LuScO3 (space group No. 167) by SevenNet-l3i5+D3(BJ) (machine-learned potential) => incompressibility 137 GPa
PdRb2F6 (space group No. 225), -1% biaxial strain in the (001) plane by HSE06@PBE => calculated band-gap energy 4.45 eV
GeSi5 (space group No. 12), +2% uniaxial strain along [010] by GFN1-xTB (tight binding) => calculated band-gap energy 0.36 eV
MnLa2N2Cl2 (space group No. 139) by MACE-MPA-0 (machine-learned potential) (remark: doubtful: it relaxed to a cell whose proportions differ from the given one's by over 8%) => ΔHf -1.65 eV/atom
Ni3Sb2PCl (space group No. 5), -1% uniaxial strain along [001] by rev-vdW-DF2 => near-Fermi-level density of states (DOS, window half-width ≈ 0.4 eV) 0.517 states/eV per atom
galena (PbS) (space group Fm-3m), +1.5% biaxial strain in the (001) plane by GW (G0W0 from PBE) => calculated band-gap energy 0.88 eV [experimental value: unstrained PbS (NaCl type, Fm-3m): band gap 0.42 eV (300 K, direct)]
NiCoGeSi (space group No. 4) by PET-OMat-S (machine-learned potential) (remark: without LO-TO splitting) => highest-frequency Γ mode without LO–TO splitting 385 cm^-1
Pt3Pd (space group No. 123) by DFT-PBEsol => density 19.34 g/cm³, mean nearest-neighbour (NN) spacing 2.755 Å, a-axis lattice constant 2.760 Å, unit-cell edge length c 7.798 Å, mean distance between the platinum site and the 12 closest atoms 2.760 Å
MnZnO2 (space group Pm), on the lattice of CoZnO2 by DFT-PBEsol => highest spin magnetic moment among all atomic sites 4.046 μ_B
magnesia (space group No. 225), -2.4% uniaxial strain along [111], other dimensions held by PBE0@PBE => calculated minimum direct band gap 7.720 eV [experimental value: unstrained MgO (NaCl type, Fm-3m): band gap 8.0 eV]
Cr3ZnMgO8 (space group No. 186) by PBE+U => highest spin magnetic moment among all atomic sites 2.260 μ_B
ordered AlAs0.5Sb0.5 (space group No. 160) by DFT-PBE => V/N 26.8 Å3/atom
Ga4PAs3 (space group Amm2) by DFT-PBEsol => V/N 22.0 Å3/atom
fluorite-type nickel disilicide by DFT (LDA) => V/N 12.8 Å3/atom [experimental value: volume 13.17 Å³/atom (diffraction)]
WGeSi (space group No. 123) by DFT-PBEsol => ΔHf -0.22 eV/atom
Nb2W5 (space group C2/m), -1.5% biaxial strain in the (010) plane by MACE-MPA-0 (machine-learned potential) => E_strain 11.78 meV atom⁻¹, mean in-plane stress σ∥ (positive = tensile) -7.810 GPa
ordered Ge0.25Si0.75 (space group No. 115) by DFT-PBEsol => C33 145.9 GPa, C44 71.59 GPa, VRH Poisson's ratio 0.224, HV (empirical estimate) 8.957 GPa, polycrystalline longitudinal sound velocity 7.267 km/s, shear sound speed (polycrystalline) 4.336 km/s
MnPO4 (space group Cmcm), +1% biaxial strain in the (001) plane by SevenNet-0 (machine-learned potential) => E_strain 1.211 meV atom⁻¹, mean in-plane stress σ∥ (positive = tensile) 1.683 GPa
InAl2P3 (space group Imm2), on the lattice of InAl2As3 by PET-OMAD-S (machine-learned potential) => incompressibility 46 GPa
LuRe2FeO8 (space group P2/c) by PBE+U => ΔHf -2.32 eV/atom
In2ZnGe (space group Cmcm) by SevenNet-0 (machine-learned potential) (remark: doubtful: it relaxed to a cell whose proportions differ from the given one's by over 8%) => ΔHf 0.09 eV/atom
WS3 (space group P4/ncc) by revTPSS => hole conductivity effective mass (directional harmonic mean) 0.953 mₑ
Zr2TaN3 (space group No. 139) by DFT-r2SCAN => V/N 11.6 Å3/atom
ordered W0.75Mo0.25Se2 (space group No. 187), at 2 GPa by DFT-PBE => calculated minimum direct band gap 1.337 eV